DFT results

According to r²SCAN, hexagonal Bi2 Cu1 Li1 Sr2 (space group #187) has a density of 6.460 g/cm³, a mean distance to the nearest neighbour of 2.988 Å, a lattice constant a of 4.732 Å, a lattice constant c of 8.796 Å and a mean distance from the Bi site to its 3 nearest neighbours of 2.732 Å. According to HISS, monoclinic Cl1 Hf1 S2 Tl1 (space group #11) (+1.5% uniaxial strain along [010]) has a calculated smallest direct gap of 2.606 eV. Experimentally, unstrained MnAlGe (P4/nmm) has an ordered moment of 1.4 μB (powder, for Mn, neutron diffraction). At the r2SCAN+rVV10 level, Cu2Sb-type MnAlGe (-2% uniaxial strain along [001]) shows a density of states within about 0.2 eV of the Fermi level of 0.322 states/eV per atom, a spin polarisation near the Fermi level of 43.65 %, a largest spin moment on one atom of 2.535 μB, an energy relative to the unstrained cell of 4.574 meV/atom and a uniaxial stress, positive in tension of -5.095 GPa. At the vdW-DF2 level, orthorhombic Ba1 Ca2 S4 Sr1 (space group #65) shows a calculated band gap of 2.40 eV.